Computed values

Task: estimate the HSE result for Tl₂TeCl₂Br₄ (C2/m).
Answer: cell length a 12.96 Å, lattice constant b 7.642 Å, lattice parameter c 7.733 Å, ρ 4.976 g cm⁻³, ⟨dNN⟩ 2.788 Å and β angle of the conventional unit cell 126.1 deg

Q: What does r²SCAN give for a Sc atom occupying a Fe lattice site (ScFe) (site 1 of 2) in Fe₃O₄ (iron(II,III) oxide) (Amm2) (1 in 18)?
A: The cell length a is 9.842 Å, the lattice constant b is 2.800 Å, the lattice parameter c is 9.835 Å, the mean dopant–neighbour distance over the 6 closest atoms is 2.162 Å and the change in cell volume per atom is 0.723 %.

Q: What does r²SCAN give for the silver zinc aluminum telluride AgZn₂AlTe₄ (I4̄2m)?
A: The cell length a is 6.232 Å and the lattice parameter c is 12.19 Å.

Task: estimate the r²SCAN result for a Cl atom occupying a S lattice site (ClS) (site 2 of 3) in Zn₅HgS₃Se₃ (Pmm2) (1 in 6).
Answer: cell length a 3.981 Å, lattice constant b 3.995 Å, lattice parameter c 17.21 Å, mean dopant–neighbour distance over the 4 closest atoms 2.596 Å and change in cell volume per atom 3.219 %

Q: What does r²SCAN give for Pd5AgSe (P4/mmm)?
A: The cell length a is 4.002 Å and the lattice parameter c is 7.080 Å.

Q: What does HSE give for CuSnF6 (P-1)?
A: The cell length a is 5.233 Å, the lattice constant b is 5.331 Å, the lattice parameter c is 5.458 Å, the ρ is 4.310 g cm⁻³, the ⟨dNN⟩ is 1.941 Å and the average distance from Sn to its 6 nearest neighbors is 1.977 Å.

Task: estimate the r²SCAN result for fcc Fe (Fm-3m).
Answer: cell length a 3.653 Å
Experimentally, Fe (Fm-3m) has a = 3.63 Å (γ, fcc, phase stable at 906-1401 C).

Task: estimate the r²SCAN result for a Hf atom occupying a Zr lattice site (HfZr) in zirconium titanium molybdenum silicide ZrTiMo₂Si₄ (Pmm2) (1 in 4).
Answer: cell length a 3.043 Å, lattice constant b 7.841 Å, lattice parameter c 5.276 Å, mean dopant–neighbour distance over the 12 closest atoms 2.889 Å and change in cell volume per atom -0.307 %

Q: What does r²SCAN give for Na substituting for Ge in α-GeTe (R3m) (1 in 16)?
A: The cell length a is 4.187 Å, the mean dopant–neighbour distance over the 6 closest atoms is 3.119 Å and the change in cell volume per atom is -0.252 %.

Task: estimate the r²SCAN result for Zr substituting for Y in Mg3YPd4 (P4/mmm) (1 in 4).
Answer: cell length a 4.646 Å, lattice parameter c 6.337 Å, mean dopant–neighbour distance over the 14 closest atoms 2.980 Å and change in cell volume per atom -1.115 %

Task: estimate the r²SCAN result for CaRuO4 (I41).
Answer: cell length a 5.194 Å and lattice parameter c 11.46 Å

Q: What does r²SCAN give for MgScPd₄Ga₂ intermetallic (R3̄m)?
A: The cell length a is 4.447 Å and the lattice parameter c is 21.61 Å.

Q: What does r²SCAN give for Ti₈Sn intermetallic (I4/mmm)?
A: The cell length a is 8.952 Å and the lattice parameter c is 3.965 Å.

Q: What does r²SCAN give for the cesium molybdenum fluoride Cs₂MoF₅ (P4/mmm)?
A: The cell length a is 6.639 Å and the lattice parameter c is 4.151 Å.

Q: What does r²SCAN give for NbMo₇ intermetallic (P4/mmm)?
A: The cell length a is 4.477 Å and the lattice parameter c is 6.337 Å.

Q: What does r²SCAN give for Zr₃Pd₂Zn₇ intermetallic (C2/m)?
A: The cell length a is 8.948 Å, the lattice constant b is 5.166 Å and the lattice parameter c is 8.894 Å.

Q: What does r²SCAN give for a P atom occupying a Se lattice site (PSe) (site 1 of 3) in ZnHg₅S₃Se₃ (P3m1) (1 in 9)?
A: The cell length a is 4.186 Å, the lattice parameter c is 20.83 Å, the mean dopant–neighbour distance over the 4 closest atoms is 2.447 Å and the change in cell volume per atom is -1.031 %.

Q: What does GGA-PBEsol give for a Hf atom occupying a Lu lattice site (HfLu) in lutetium manganese selenide Lu₂MnSe₄ (I4₁/amd) (1 in 8)?
A: The cell length a is 7.926 Å, the lattice parameter c is 11.19 Å, the mean dopant–neighbour distance over the 6 closest atoms is 2.681 Å and the change in cell volume per atom is -1.499 %.

Q: What does r²SCAN give for Co₃Cu₃Al₈ intermetallic (P1̄)?
A: The cell length a is 4.048 Å, the lattice constant b is 6.388 Å and the lattice parameter c is 8.126 Å.

Q: What does r²SCAN give for a Pd atom occupying a Ni lattice site (PdNi) in ScRhNiZn intermetallic (F4̄3m) (1 in 8)?
A: The cell length a is 6.108 Å, the mean dopant–neighbour distance over the 8 closest atoms is 2.686 Å and the change in cell volume per atom is 0.952 %.

Task: estimate the r²SCAN result for an Au atom occupying a Pt lattice site (AuPt) in Pt₂CuGa intermetallic (P4/mmm) (25% Au).
Answer: cell length a 3.961 Å, lattice parameter c 3.641 Å, mean dopant–neighbour distance over the 12 closest atoms 2.727 Å and change in cell volume per atom 2.290 %

Task: estimate the r²SCAN result for a Te atom occupying a Br lattice site (TeBr) in CuLi₄NBr₂ (Immm) (1 in 10).
Answer: cell length a 3.669 Å, lattice constant b 6.350 Å, lattice parameter c 11.88 Å, mean dopant–neighbour distance over the 6 closest atoms 2.685 Å and change in cell volume per atom 0.515 %

Task: estimate the r²SCAN result for an As atom occupying a Te lattice site (AsTe) in B3 magnesium telluride (1 in 16).
Answer: cell length a 6.438 Å, mean dopant–neighbour distance over the 4 closest atoms 2.589 Å and change in cell volume per atom -1.262 %

Q: What does r²SCAN give for Nb3Al8 (C2/m)?
A: The cell length a is 9.456 Å, the lattice constant b is 3.814 Å, the lattice parameter c is 9.968 Å, the ρ is 4.689 g cm⁻³, the ⟨dNN⟩ is 2.709 Å and the β angle of the conventional unit cell is 103.0 deg.

Q: What does HSE give for a N atom occupying an O lattice site (NO) (site 4 of 5) in scandium aluminum titanium oxide ScAlTiO₅ (Cmc2₁) (1 in 30)?
A: The cell length a is 3.752 Å, the lattice constant b is 9.865 Å, the lattice parameter c is 9.774 Å, the mean dopant–neighbour distance over the 3 closest atoms is 2.033 Å and the change in cell volume per atom is 0.504 %.

Task: estimate the r²SCAN result for the manganese cobalt germanide Mn₅Co₆Ge (Immm).
Answer: cell length a 4.013 Å, lattice constant b 5.691 Å and lattice parameter c 12.06 Å

Q: What does HSE give for a Ge atom occupying a Si lattice site (GeSi) (site 1 of 2) in y-yttrium disilicate (1 in 8)?
A: The cell length a is 5.068 Å, the lattice constant b is 8.080 Å, the lattice parameter c is 7.375 Å, the mean dopant–neighbour distance over the 4 closest atoms is 1.740 Å and the change in cell volume per atom is 0.904 %.

Task: estimate the r²SCAN result for Ga substituting for Hg in MgHgZn2Te4 (I-4) (1 in 4).
Answer: cell length a 6.373 Å, lattice parameter c 12.39 Å, mean dopant–neighbour distance over the 4 closest atoms 2.801 Å and change in cell volume per atom -0.090 %

Task: estimate the r2SCAN+D3(BJ) result for laitakarite (Bi₄Se₂S).
Answer: cell length a 4.226 Å and lattice parameter c 40.65 Å
In the lab, it shows a = 4.224, c = 39.94 Å (least-squares re-refinement of the X-ray powder data of Vorma).

Q: What does r²SCAN give for a Ge atom occupying a Sn lattice site (GeSn) in tin indium oxide SnInO₄ (I4̄m2) (1 in 5)?
A: The cell length a is 4.018 Å, the lattice parameter c is 10.44 Å, the mean dopant–neighbour distance over the 6 closest atoms is 1.893 Å and the change in cell volume per atom is -2.466 %.

Q: What does r²SCAN give for Al₇P₂As₅ (Cm)?
A: The cell length a is 17.32 Å, the lattice constant b is 3.974 Å and the lattice parameter c is 9.733 Å.

Q: What does r²SCAN give for Mn substituting for Co in ZrRuCoGa (F-43m) (25% Mn)?
A: The cell length a is 6.197 Å, the mean dopant–neighbour distance over the 8 closest atoms is 2.720 Å and the change in cell volume per atom is 2.682 %.